Simulation summary

* Ge3Si3N8 (Pm), neutral Ge vacancy (site 2 of 3), 28-atom cell: PBEsol+D3 total magnetic moment per cell 4 Bohr magnetons, largest single-site spin moment (m_max) 0.906 Bohr magnetons
* orthorhombic AlNaSTe (Pmm2), As dopant on a Te site (As_Te), 1 of 8 replaced: r²SCAN energy of substitution 0.55 eV
* monoclinic BLiO2(010) surface (P21/c), 6.6 Å thin film: r²SCAN calculated VBM–CBM gap 5.96 eV; vs experiment: bulk BLiO2 (P21/c): optical gap = 7.56 eV (vacuum-UV transmission cutoff)
* NaLaHfSnO6 (I-4): GGA-PBEsol frequency of the highest optical mode at Γ in the computed cell 794.8 cm^-1